La10Al5Br4 (I4/mcm): calculated and measured properties

Volume: calculated: r2SCAN+rVV10 29.51 Å³/atom | expt.: 29.56 Å³/atom (293 K, diffraction)